Computed values

1. rutile MgF2, +1.6% biaxial strain in the (001) plane: HSE06@PBE theoretical minimum vertical band gap 8.998 eV [observed: unstrained MgF2 (P42/mnm): optical gap 11.8 eV (single crystal)]
2. ordered YSc1.5Al0.5N3 [C2/m], at 10 GPa: GGA-PBE lattice constant a 5.574 angstrom, lattice constant b 9.555 angstrom, lattice constant c 5.551 angstrom, density ρ 5.075 g/cm3, average nearest-neighbor distance 2.186 angstrom, shortest bond length from N to its first coordination sphere 2.125 angstrom
3. ordered In0.75Ga0.25Se0.75S0.25 [P3m1]: SevenNet-l3i5+D3(BJ) (machine-learned potential) lowest ω_opt(Γ) (< 0 if imaginary) 17.28 cm-1
4. Mo2SSeTe2 [P3m1], +0.75% biaxial strain in the (0001) plane: SevenNet-0+D3(BJ) (machine-learned potential) strain energy 1.446 meV/atom, average in-plane stress (σxx + σyy)/2 (tensile > 0) 1.425 GPa
5. Nb3Hf2 [Fmmm], +0.75% biaxial strain in the (100) plane: GGA-PBE distance from Nb to its farthest first-shell neighbor 3.503 angstrom, strain perpendicular to the (100) plane -1.054 %
6. Cd6SSe2Te3 [P3m1]: Stillinger-Weber (force field) atomic volume 30.2 Å³ per atom
7. W3CoSi8 [Immm]: PET-OMat-S (machine-learned potential) modulus of rigidity (Hill average) 115.1 GPa, E_VRH 289.6 GPa
8. ordered PdGe0.25Si0.75 [Pm]: LDA (remark: doubtful: it includes the strain energy of another functional's geometry) formation enthalpy -0.60 eV per atom
9. β-tridymite SiO2, -2.4% uniaxial strain along [11-20]: non-SCC DFTB (tight binding) strain energy 4.634 meV/atom, tension-positive uniaxial stress -3.809 GPa
10. NbV2TiO8 [Cmm2], -3% uniaxial strain along [001]: PET-OMat-S (machine-learned potential) strain energy 8.068 meV/atom, tension-positive uniaxial stress -8.077 GPa
11. Ga3Ru [P42/mnm]: MACE-MPA-0 (machine-learned potential) atomic volume 18.2 Å³ per atom [observed: volume 17.56 Å³/atom (diffraction)]
12. VCs4O4 [C2/c]: PBE+U atomic volume 25.9 Å³ per atom
13. GaAl2Sb2As [P3m1]: PET-OMat-S (machine-learned potential) lowest ω_opt(Γ) (< 0 if imaginary) 44.43 cm-1
14. SnCuAg [P3m1]: GGA-PBEsol formation enthalpy 0.16 eV per atom
15. VCrS4 [Cmmm]: PET-OMat-S (machine-learned potential) lowest ω_opt(Γ) (< 0 if imaginary) 34.98 cm-1
16. Eu3Ge2Si3 [P-62c]: PBE+U formation enthalpy -0.42 eV per atom